DFT results

Q: What does r2SCAN+rVV10 give for MoTeSe (space group Pnma)?
A: The volume is 23.5 Å³ per atom.

Q: What does r2SCAN+rVV10 give for beryllium sulfate (space group I$\bar{4}$, #82)?
A: The volume is 11.3 Å³ per atom.
In experiments on it, the volume is 11.59 Å³/atom (diffraction).

Task: estimate the r2SCAN meta-GGA result for CeMnRuGe2 (space group I-4m2).
Answer: volume 18.2 Å³ per atom

Task: estimate the r2SCAN meta-GGA result for Hf$_{32}$BC$_{32}$ (space group P$\bar{4}$3m, #215) (without spin polarization).
Answer: volume 12.4 Å³ per atom

Q: What does r2SCAN+rVV10 give for Sc$_{5}$Si$_{3}$ (space group P6$_{3}$/mcm, #193)?
A: The volume is 19.5 Å³ per atom.

Task: estimate the HSE06 hybrid DFT result for cubic STO.
Answer: volume 11.8 Å³ per atom
When it is measured, the volume is 11.85 Å³/atom (diffraction).

Task: estimate the r2SCAN meta-GGA result for HoPtGe (space group Pnma, #62).
Answer: volume 19.1 Å³ per atom

Task: estimate the r2SCAN+U+rVV10 result for monoclinic nickel tungstate.
Answer: volume 10.6 Å³ per atom
Measurements on it find a volume of 10.65 Å³/atom (diffraction).

Task: estimate the r2SCAN+rVV10 result for Ca$_{2}$CdZn$_{2}$Se$_{5}$ (space group I$\bar{4}$m2, #119).
Answer: volume 28.1 Å³ per atom

Q: What does r2SCAN+rVV10 give for RbMg$_{4}$As$_{2}$P (space group P4/mmm, #123)?
A: The volume is 25.0 Å³ per atom.

Task: estimate the HSE06 hybrid DFT result for ZrTiO4 (space group P2/c).
Answer: volume 10.5 Å³ per atom

Q: What does optB86b-vdW give for LiCuAl$_{2}$Te$_{4}$ (space group I$\bar{4}$, #82)?
A: The volume is 28.6 Å³ per atom.

Task: estimate the r2SCAN+rVV10 result for Mg2In2Se4S (space group P-3m1).
Answer: volume 24.8 Å³ per atom

Q: What does r2SCAN meta-GGA give for Ba2TaO5 (space group Pnma)?
A: The volume is 16.0 Å³ per atom.

Q: What does r2SCAN meta-GGA give for Mg$_{3}$ZnN (space group Pm$\bar{3}$m, #221)?
A: The volume is 15.3 Å³ per atom.

Q: What does r2SCAN+rVV10 give for La$_{2}$Mg$_{2}$Sb$_{3}$ (space group R$\bar{3}$m, #166)?
A: The volume is 30.5 Å³ per atom.

Task: estimate the r2SCAN meta-GGA result for TiNb$_{4}$C$_{4}$ (space group C2, #5).
Answer: volume 12.2 Å³ per atom

Task: estimate the r2SCAN meta-GGA result for Zr12Cu12P (space group F-43m) (no spin).
Answer: volume 16.9 Å³ per atom

Q: What does HSEsol give for Cs$_{4}$Sc$_{3}$InP$_{8}$S$_{28}$ (space group C2, #5)?
A: The volume is 26.4 Å³ per atom.

Task: estimate the DFT-LDA result for AuCu3-type YIn3 (space group Pm-3m).
Answer: volume 22.9 Å³ per atom
Experimentally, it has a volume of 24.33 Å³/atom (diffraction).

Q: What does r2SCAN+rVV10 give for Ag$_{2}$PdF$_{4}$ (space group I4/mmm, #139)?
A: The volume is 14.6 Å³ per atom.

Q: What does HSE06 hybrid DFT give for La4PtTe3 (space group Cmmm)?
A: The volume is 32.6 Å³ per atom.

Q: What does B3LYP give for CaZn$_{15}$Be$_{16}$Se$_{32}$ (space group I$\bar{4}$, #82)?
A: The volume is 20.9 Å³ per atom.

Task: estimate the r2SCAN meta-GGA result for Mg2BiN (space group P63/mmc).
Answer: volume 17.5 Å³ per atom

Task: estimate the r2SCANh result for Sn16TeS31 (space group R3m).
Answer: volume 23.8 Å³ per atom

Task: estimate the r2SCAN meta-GGA result for ScZr4N4 (space group I4/m).
Answer: volume 13.4 Å³ per atom

Q: What does r2SCAN meta-GGA give for SrLa$_{2}$Sc$_{2}$O$_{7}$ (space group I4/mmm, #139)?
A: The volume is 14.2 Å³ per atom.

Q: What does r2SCAN meta-GGA give for Fe$_{4}$Pd$_{5}$ (space group I4/mmm, #139)?
A: The volume is 13.9 Å³ per atom.

Q: What does r2SCAN meta-GGA give for Hf$_{2}$ZrGe$_{2}$ (space group P4/mbm, #127)?
A: The volume is 19.0 Å³ per atom.

Q: What does DFT (PBEsol) give for TiTa$_{2}$Se$_{4}$ (space group C2/m, #12)?
A: The volume is 19.1 Å³ per atom.

Q: What does r2SCAN meta-GGA give for YMgPd (space group P-62m)?
A: The volume is 21.6 Å³ per atom.

Task: estimate the r2SCAN+rVV10 result for CsMg$_{4}$P$_{3}$ (space group P4/mmm, #123).
Answer: volume 24.8 Å³ per atom